Within EAM (force field), intermetallic MgPd [Pm$\bar{3}$m, #221] (keeping the MgAu lattice) is found to have an elastic constant C11 of 53.93 GPa, an elastic constant C12 of 66.90 GPa and an elastic constant C44 of 52.20 GPa.
Within MACE-MPA-0 (machine-learned potential), η2-AlCu [C2/m, #12] (uniaxial strain ∥ [001]: +4.5%) is found to have a volume of 14.4 Å³/atom. Experiment gives unstrained AlCu (C2/m) a volume of 14.03 Å³/atom (diffraction).
ordered Cd$_{0.5}$Zn$_{0.5}$Te [Pmc2$_{1}$, #26] was studied in PBE (remark: without LO-TO splitting), where its top optical phonon equals 169 cm-1.
Within r²SCAN+rVV10, MnPtF$_{6}$ (manganese platinum fluoride) [R$\bar{3}$, #148] (remark: not the ground state) is found to have a largest spin moment on one atom of 4.014 μB.
Within PBE, Ce$_{2}$ZrO$_{6}$ (cerium zirconium oxide) [P$\bar{3}$m1, #164] (ε$_{biax}$ = +1.6% in the (0001) plane, all other strains zero) is found to have a mean distance to the nearest neighbour of 2.280 Å, a shortest distance from O to its first shell of neighbours of 2.155 Å and a longest distance from O to its first shell of neighbours of 2.761 Å.
delafossite silver aluminium oxide [R$\bar{3}$m, #166] (uniaxial strain ∥ [0001]: -1.2%) was studied in PBEsol, where its energy relative to the unstrained cell equals 2.473 meV/atom and its uniaxial stress, positive in tension equals -5.833 GPa.
As$_{3}$Br$_{3}$Cd$_{2}$Si$_{2}$ [Cm, #8] was studied in revPBE, where its calculated band gap equals 0.00 eV.
Within LDA, Cs$_{2}$I$_{6}$LiSb [Fm$\bar{3}$m, #225] is found to have a mean electron mass of 0.33 m_e.
Within PBE, intermetallic Fe$_{3}$Co$_{2}$Ni [P$\bar{3}$m1, #164] is found to have an energy of formation of -0.01 eV/atom.
SSnTe [P3m1, #156] (uniaxial strain ∥ [0001]: +3%) was studied in PBE+D3(BJ), where its volume equals 26.6 Å³/atom.
Within TPSS, intermetallic LiAuSn$_{2}$ [P$\bar{3}$m1, #164] (uniaxial strain ∥ [0001]: -1%) is found to have a density of states within about 0.2 eV of the Fermi level of 0.352 states/eV per atom, a mean Fermi velocity of 9.812 10⁵ m/s, an energy relative to the unstrained cell of 0.308 meV/atom and a uniaxial stress, positive in tension of -0.545 GPa.
YLaAl2O6 [P-3m1] was studied in MACE-MPA-0 (machine-learned potential), where its shear modulus (Hill average) equals 35.48 GPa, its Young's modulus (Hill average) equals 98.58 GPa, its elastic constant C11 equals 149.7 GPa, its elastic constant C12 equals 137.6 GPa, its elastic constant C13 equals 133.7 GPa and its elastic constant C33 equals 268.8 GPa.
NaCu$_{2}$NiF$_{7}$ (sodium copper nickel fluoride) [C2/c, #15] was studied in r²SCAN, where its net moment equals 0.00 μB/atom.
V$_{2}$PtNiSi$_{4}$ (vanadium platinum nickel silicide) [Pm, #6] was studied in WC, where its density of states within about 0.2 eV of the Fermi level equals 0.393 states/eV per atom.
Within PET-MAD-S 1.6 (machine-learned potential), Hf3Zr2N5 [R-3m] (-1% biaxial strain in the (0001) plane) is found to have an energy relative to the unstrained cell of 2.646 meV/atom and a mean in-plane stress, positive in tension of -3.593 GPa.
Within MACE-MPA-0+D3(BJ) (machine-learned potential), RbBiZr$_{2}$O$_{6}$ (rubidium bismuth zirconium oxide) [P4/mmm, #123] is found to have a lowest optical phonon at the zone centre (negative if imaginary) of -170.2 cm⁻¹.